PET-OMat-S (machine-learned potential) run on gamma''-FeN, under uniaxial strain of +0.8% in the [110] direction finished: cell volume per atom = 9 Å3/atom [measured: unstrained FeN (F-43m): volume = 9.99 Å³/atom (diffraction)]
PBEsol run on MnCoP (manganese cobalt phosphide) [No. 62], -1% biaxial strain parallel to (100) finished: cell volume per atom = 11 Å3/atom [measured: unstrained MnCoP (Pnma): volume = 11.68 Å³/atom (diffraction)]
PBEsol run on HfRuN2 (hafnium ruthenium nitride) [No. 156] finished: crystallographic density Dx = 11.31 g cm⁻³, unit-cell parameter a = 3.139 Å, c-axis length = 5.290 Å
PBE run on ZrO2 (zirconium oxide) [No. 29], under uniaxial strain of -1.5% in the [010] direction finished: energy relative to the unstrained structure = 2.446 meV per atom, uniaxial tensile stress (negative in compression) = -4.301 GPa
PBE run on Mn3Co2Pt5 [P2/m], +1.12% shear strain between [001] and [010] finished: nearest-neighbor distance averaged over all atoms = 2.664 Å, minimum distance from Pt to its nearest neighbors = 2.666 Å, distance from Pt to its farthest first-shell neighbor = 2.904 Å
SevenNet-l3i5+D3(BJ) (machine-learned potential) run on orthorhombic tridymite (SiO2) [No. 20], under uniaxial strain of +0.8% in the [100] direction finished: lowest optical phonon frequency at Γ (imaginary shown as negative) = 51.96 cm^-1
HSE06 run on CrS2 [Fd-3m], started as R-3m finished: maximum spin magnetic moment on a single atom = 2.929 μ_B
SevenNet-l3i5 (machine-learned potential) run on Ni9Al2Ge (nickel aluminum germanide) [No. 123] finished: ΔHf = -0.4 eV atom⁻¹
LDA run on L10 NiFe [No. 123] finished: magnetic moment = 1.6 μB per atom [measured: Fe0.5Ni0.5 (alloy, Fm-3m): saturation moment per atom = 1.56 μB (single crystal, 300 K, disordered, volume magnetization)]
GFN1-xTB (tight binding) run on WMo3S5Se3 [Pm], +6.75% shear strain between [010] and [001] (remark: doubtful: it relaxed to a cell whose proportions differ from the given one's by over 8%) finished: energy relative to the unstrained structure = 2.116 meV per atom, shear stress σs = 0.397 GPa
PET-OMAD-S (machine-learned potential) run on wurtzite MgO [P63mc], +1% biaxial strain in the (10-10) plane (remark: without LO-TO splitting) finished: highest-frequency Γ mode without LO–TO splitting = 522 cm^-1 [measured: unstrained MgO (rocksalt, Fm-3m): highest zone-centre phonon = 396.5 cm⁻¹ (single crystal, 295 K, infrared reflectance)]
LDA run on V [No. 229] finished: cell volume per atom = 13 Å3/atom [measured: volume = 13.83 Å³/atom (298 K, diffraction)]